DFT results

As measured, unstrained ZnO (P63mc) has a volume of 11.80 Å³/atom (diffraction). r2SCAN gives wurtzite ZnO in P63mc (+0.8% biaxial strain in the (11-20) plane) a mean atomic volume of 12.0 Å3/atom.

HSE06 predicts that Cu2 Ir1 in P-3m1, trigonal has a mean atomic volume of 12.8 Å3/atom.

WC gives NiAu3 in P4/mmm a mean atomic volume of 15.4 Å3/atom.

Experimentally, unstrained CdP2 (Pna21) has a volume of 23.07 Å³/atom (diffraction). PBEsol predicts that orthorhombic cadmium diphosphide (uniaxial [010] strain of -1.5%) has a mean atomic volume of 22.7 Å3/atom.